Simulation summary

formula; symmetry; theory; net magnetic moment [μB/atom]; measured
Sc₂Mn₂CSi₂; I4/mmm, tetragonal; DFT-LDA; 0.6; -
CuFeSb; R3m, rhombohedral; SOGGA; 0.8; CuFeSb (P4/nmm): saturation moment per atom 0.5667 μB (polycrystal, 2 K, SQUID magnetometry)